rhombohedral perovskite LaCuO$_3$ | PET-OMAD-S (machine-learned potential) | volume: 11 Å³ per atom [experiment: volume 11.54 Å³/atom (diffraction)]
InGa5Bi6 (P3m1) | PBEsol | volume: 33 Å³ per atom